Computed values

crystal  symmetry  case  functional  calculated direct band gap [eV]  expt.
tetragonal YSiGeNbO₈  I4̄m2, No. 119  -  WC  3.039  -
stishovite (SiO2)  P42/mnm  at 8 GPa  GW (G0W0@PBE)  8.336  SiO2 (P42/mnm) at ambient pressure: optical gap = 8.75 eV (single crystal, 290 K, optical absorption threshold)
tetragonal MgGeO₃  P4mm, No. 99  at 1 GPa  GW (G0W0@LDA)  4.621  MgGeO3 (Pbca) at ambient pressure: optical gap = 5.68 eV (polycrystal, 295 K, diffuse reflectance)
rhombohedral AlB₂N₃  R32, No. 155  -  DFT-PBE  0.862  -
orthorhombic Cs₂Au₄CdS₄  Ibam, No. 72  -  PBE+D3  2.139  -
Ruddlesden-Popper Ba₂SnO₄  -  +3% biaxial strain in the (001) plane, other dimensions held  DFT-r2SCAN  3.261  -
YAlO3  Cm  -  HSE06@PBE  4.147  -
monoclinic Al₃GaO₆  Cm, No. 8  -4.5% biaxial strain in the (010) plane, other dimensions held  HSE06@PBE  6.724  Al3GaO6 (alloy, R-3c): band gap = 7.88 eV (film, XPS energy-loss onset)